formula & symmetry & measured & functional & K_0 [GPa] \\
\hline
trigonal Hg₈SeTe₇ & P3m1, trigonal & - & Stillinger-Weber (force field) & 43 \\
TaW6 & R-3m & - & EAM (force field) & 291 \\
monoclinic InPdAu & C2/m, monoclinic & - & PBEsol & 144 \\
hexagonal SnCdSSe & P-6m2, hexagonal & - & PET-MAD-S 1.6 (machine-learned potential) & 59 \\
trigonal Al₄Ga₄TeSe₇ & P3m1, trigonal & - & HSE06+D3(BJ) & 36 \\
CuAu-type copper indium diselenide & - & CuInSe2 (I-42d): bulk modulus 72 GPa (X-ray diffraction in a diamond anvil cell) & PET-OMAD-S (machine-learned potential) & 60 \\
rhombohedral B₄N₂PAs & R3m, rhombohedral & - & PBEsol & 206 \\
monoclinic Al₆InSb₃As₄ & C2/m, monoclinic & - & PBEsol & 74 \\
rhombohedral PbBaTe₂ & R-3m, rhombohedral & - & r2SCAN & 36 \\
Sc2TeSe & R-3m & - & PET-OMat-S (machine-learned potential) & 70 \\
cubic BiAu₄Ca₄Sb₃ & P-43m, cubic & - & SevenNet-0 (machine-learned potential) & 52 \\
hexagonal AlAuLa & P-62m, hexagonal & - & PBEsol & 82 \\
Pd2Si & R-3m & - & MACE-MPA-0 (machine-learned potential) & 151 \\
tetragonal V₂BiLuO₈ & I-4, tetragonal & - & HSE06 & 150 \\
trigonal HgZnS₂ & P3m1, trigonal & - & PBEsol & 66 \\
tetragonal Bi₄Mg₄Rb₃Cs & I4mm, tetragonal & - & PBEsol & 19 \\
orthorhombic Bi₅Sn₂Hf₄Sb & Fmm2, orthorhombic & - & MACE-MPA-0 (machine-learned potential) & 84 \\
tetragonal Zn₆NbTi & P4/mmm, tetragonal & - & PET-OMat-S (machine-learned potential) & 116 \\
trigonal RhBaSbO₆ & P312, trigonal & - & PBEsol & 93 \\
monoclinic PtSrBaI & P2₁/m, monoclinic & - & PET-MAD-S 1.6 (machine-learned potential) & 31 \\
monoclinic InScRbCsO₄ & P2/m, monoclinic & - & PBEsol & 97 \\
trigonal Zn₂MgF₆ & P-31m, trigonal & - & SevenNet-l3i5+D3(BJ) (machine-learned potential) & 94 \\
monoclinic Nb₂LuYO₈ & C2, monoclinic & - & PBEsol & 159 \\
monoclinic PdPtCa₄ & C2/m, monoclinic & - & PET-OMat-S (machine-learned potential) & 19 \\